Simulation summary

## LiHgSBr (P3m1)
PET-OMat-S (machine-learned potential) results
remark: without LO-TO splitting
highest zone-center phonon frequency: 309 cm-1

## ordered Hf1.5Ti0.5Rh (P4mm), under biaxial strain of -1.5% in the (001) plane
PET-OMAD-S (machine-learned potential) results
remark: without LO-TO splitting
highest zone-center phonon frequency: 256 cm-1

## δ-AuSn (P6_3/mmc), +1% uniaxial deformation along [0001]
HSE06 results
remark: without LO-TO splitting
highest zone-center phonon frequency: 145 cm-1

## TiRu3 (Pm-3m), on the lattice of TiCo3
PET-OMat-S (machine-learned potential) results
remark: without LO-TO splitting
highest zone-center phonon frequency: 386 cm-1

## InGaB2N4 (I-42m), at 4.5 gigapascals
r2SCAN results
remark: without LO-TO splitting
highest zone-center phonon frequency: 923 cm-1

## W6AlSi (Pm-3)
HSE06 results
remark: without LO-TO splitting
highest zone-center phonon frequency: 364 cm-1

## intermetallic In4Co (I4/mmm)
SevenNet-l3i5 (machine-learned potential) results
remark: without LO-TO splitting
highest zone-center phonon frequency: 173 cm-1

## ε-InSe
HSE06+D3 results
remark: without LO-TO splitting
highest zone-center phonon frequency: 230 cm-1
measured: highest zone-centre phonon = 226 cm⁻¹ (Raman scattering)

## CsCl-type RbH
HSE06 results
remark: without LO-TO splitting
highest zone-center phonon frequency: 361 cm-1

## CsVAs2 (Fd-3m)
PBEsol results
remark: without LO-TO splitting
highest zone-center phonon frequency: 359 cm-1

## YLuInO2 (yttrium lutetium indium oxide) (I4mm)
MACE-MPA-0 (machine-learned potential) results
remark: without LO-TO splitting
highest zone-center phonon frequency: 489 cm-1

## Ir2AuZn3 (Cmmm)
r2SCAN results
remark: without LO-TO splitting
highest zone-center phonon frequency: 219 cm-1

## Sn4PbSe5 (tin lead selenide) (I4/m), at 4 gigapascals
LDA results
remark: without LO-TO splitting
highest zone-center phonon frequency: 146 cm-1

## InGaTlSb3 (indium gallium thallium antimonide) (Cc)
PET-MAD-S 1.6 (machine-learned potential) results
remark: without LO-TO splitting
highest zone-center phonon frequency: 202 cm-1

## intermetallic Ti3Ir2NiAl3 (P-62m)
r2SCAN results
remark: without LO-TO splitting
highest zone-center phonon frequency: 378 cm-1

## Au2HgSiS4 (I-42m)
r2SCAN results
remark: without LO-TO splitting
highest zone-center phonon frequency: 476 cm-1

## LaAgOSe (P4/nmm), uniaxial strain ∥ [001]: +2%, transverse dimensions constant
HSE06 results
remark: without LO-TO splitting
highest zone-center phonon frequency: 440 cm-1

## TaRh (Pmma)
HSE06 results
remark: without LO-TO splitting
highest zone-center phonon frequency: 198 cm-1

## TaV2N3 (tantalum vanadium nitride) (P6_3mc)
PBEsol results
remark: without LO-TO splitting
highest zone-center phonon frequency: 720 cm-1

## HfNb3S6Te2 (P3m1)
r2SCAN+D3(BJ) results
remark: without LO-TO splitting
highest zone-center phonon frequency: 386 cm-1

## LaIn2BiTe4 (lanthanum indium bismuth telluride) (P2/m), under biaxial strain of +1.2% in the (001) plane
LDA results
remark: without LO-TO splitting
highest zone-center phonon frequency: 137 cm-1

## ZnSe (zinc selenide) (P6_3mc)
r2SCAN results
remark: without LO-TO splitting
highest zone-center phonon frequency: 247 cm-1
measured: ZnSe (zinc blende, F-43m): highest zone-centre phonon = 205 cm⁻¹ (powder, 300 K, Raman scattering)

## intermetallic W3Fe5 (P4/mmm), at 4.5 gigapascals
MACE-MPA-0 (machine-learned potential) results
remark: without LO-TO splitting
highest zone-center phonon frequency: 212 cm-1

## hexagonal Ni2Si
PBEsol results
remark: without LO-TO splitting
highest zone-center phonon frequency: 407 cm-1